Calculated properties

## Sn3GeO8 (Pmmm)
r2SCAN results
remark: doubtful: it includes the strain energy of another functional's geometry
total-energy difference E − E(ordered Pmm2): 13.05 meV per atom

## Zr2WPtSi4 (Pm, No. 6)
PET-OMat-S (machine-learned potential) results
remark: without LO-TO splitting
top zone-centre optical mode: 400 cm-1

## Hg4S3Se (P3m1)
PBEsol results
compression modulus: 57 GPa

## Pb3C2Ge (Cm)
PBE+D3 results
V/N: 22.9 Å³/atom

## ordered Hg0.5Zn0.5Te (P-4m2, No. 115)
Stillinger-Weber (force field) results
c44: 18.10 GPa
Poisson's ratio ν_H in the Hill approximation: 0.342
longitudinal sound velocity v_l (polycrystalline): 3.147 km s⁻¹
transverse wave speed c_T in a polycrystalline solid: 1.542 km s⁻¹
Θ_D (elastic): 164.3 K

## TaNbCN (P4/mmm), +1.2% biaxial strain in the (100) plane
BLYP results
DOS within ~0.2 eV of E_F: 0.445 states/eV per atom
avg. Fermi velocity v_F: 7.608 10⁵ m/s
E_strained − E_unstrained: 5.204 meV per atom
mean in-plane stress (negative in compression): 6.162 GPa

## SrPb3 (Pm-3m, No. 221)
LAK results
V/N: 34.5 Å³/atom
experimental value: SrPb3 (P4/mmm): volume = 30.84 Å³/atom (diffraction)

## GeSb2Se2Te2 (R-3m, No. 166)
PBEsol results
DOS within ~0.2 eV of E_F: 0.430 states/eV per atom

## B2 AlPd (Pm-3m, No. 221), +1.6% uniaxial strain parallel to [110]
r2SCAN results
DOS within ~0.2 eV of E_F: 0.299 states/eV per atom

## SnMoS4 (P-6m2, No. 187)
PET-OMat-S+D3(BJ) (machine-learned potential) results
remark: doubtful: the cell is unstable against strain in DFT
c44: 4.60 GPa
Poisson's ratio ν_H in the Hill approximation: 0.305

## ordered Zn0.5Cd0.25Hg0.25Se (P-42m, No. 111)
PBE+D3(BJ) results
remark: doubtful: it includes the strain energy of another functional's geometry
formation enthalpy: -0.49 eV atom⁻¹

## SrFe2ZrO6 (P4/mmm, No. 123)
PBEsol results
DOS within ~0.2 eV of E_F: 0.529 states/eV per atom
degree of spin polarisation around E_F: -63.99 %
largest single-site spin moment (m_max): 2.399 Bohr magnetons

## GeSe, 2D sheet
PBE results
EA: 3.38 eV

## ordered Sn0.5Ge0.5O2 (Cmmm, No. 65), sheared by +2.25% between the [100] and [001] axes
MACE-MPA-0 (machine-learned potential) results
remark: without LO-TO splitting
top zone-centre optical mode: 734 cm-1

## CaMoO3 (Cmcm, No. 63), biaxially strained by -3% in the (001) plane
PBE results
calculated VBM–CBM gap: 0.00 eV

## hexagonal InGaO3
LDA results
calculated minimum direct energy gap: 1.724 eV
experimental value: InGaO3 (β-Ga2O3 type, C2/m): band gap = 3.3 eV (approximate)